compound  symmetry  system  method  remark  result  experiment
hexagonal diamond tin  P63/mmc  (0001) surface, 15.4 Å thick hydrogen-passivated film  r2SCAN+D3(BJ)  -  work function φ 4.6 eV  -
tetragonal Na2HF  P4/mmm  -  r2SCAN+D3(BJ)  -  Voigt–Reuss–Hill shear modulus 29.65 GPa; Young's modulus (Voigt–Reuss–Hill average) 71.25 GPa; formation energy referenced to the Fm-3m phases of NaF and NaH 7.733 meV atom⁻¹; Voigt-Reuss-Hill Poisson ratio ν_VRH 0.202; polycrystalline P-wave velocity 6.026 km s⁻¹; polycrystalline shear wave velocity 3.684 km s⁻¹  -
δ-gallium(II) selenide  P63mc  2D form, 3-layer  PBE+D3(BJ)  -  calculated E_g 1.3 eV  GaSe (P63mc): band gap = 3.5 eV (film, 1 layer, 77 K, scanning tunnelling spectroscopy)
orthorhombic nickel germanide  Pnma  (010) surface, 6.9-Å-thick slab  optB88-vdW  -  mean density of states in a window of roughly ±0.4 eV centred on E_F 0.524 states/eV per atom  -
cobalt (Co)  -  film with its surfaces parallel to the (111) planes, approximately 8 Å thick, with Fe on the outermost Co sites  PW91  -  net magnetic moment μ 2.0 μB per atom  -
Pt2GeSi  Pmc21  (010) surface, 12.0 Å film  DFT-PBEsol  -  mean distance to the closest neighbouring atom 2.405 angstrom; height difference between the highest and lowest nuclei in the film 10.54 angstrom; shortest interatomic distance d_min 2.328 angstrom  -
trigonal Hf2TaSe6  P-3m1  Cl replacing Se (site 2 of 3), 1/24 substitution  PET-MAD-S 1.6 (machine-learned potential)  doubtful: it includes the strain energy of another functional's geometry  substitution energy E_sub -1.0 eV  -
rhombohedral ordered Sc0.75Al0.25N  R-3m  Ti replacing Sc (site 1 of 2), 1/12 substitution  r2SCAN+SOC  doubtful: it includes the strain energy of another functional's geometry  substitution energy E_sub 0.5 eV  -
hexagonal diamond silicon  P63/mmc  -  LAK  -  cell volume per atom 20 Å³ per atom  Si (Fd-3m): volume = 20.02 Å³/atom (diffraction)
orthorhombic Ru2Pt  Immm  (001) surface, 12.4-Å-thick slab  DFT-PBE  -  work function φ 4.3 eV  -
SbI3Cl3F5  P1  -  SevenNet-l3i5 (machine-learned potential)  doubtful: it includes the strain energy of another functional's geometry  formation energy referenced to the P-1 phases of SbI3Cl8 and SbI3F8 43.71 meV atom⁻¹  -
α-Bi2O3  P21/c  (100) surface, 10.8 Å film  DFT-PBEsol  -  surface formation energy 0.6 J/m^2  -
rhombohedral ordered PbSe0.5Te0.5  R-3m  Bi replacing Pb, 1/14 substitution  DFT-PBEsol  doubtful  substitution energy E_sub 0.9 eV  -
rhombohedral Cd5ZnSe6  R3  Bi replacing Cd (site 2 of 3), 1/10 substitution  AM05  -  substitution energy E_sub 1.9 eV  -
ScGaO3  R32  -  DFT-PBEsol  -  cell volume per atom 11 Å³ per atom  -
hexagonal boron nitride (BN)  P-6m2  -  rev-vdW-DF2  -  wavenumber of the lowest-lying optical phonon at the Brillouin zone centre (negative if imaginary) 48.80 cm⁻¹  -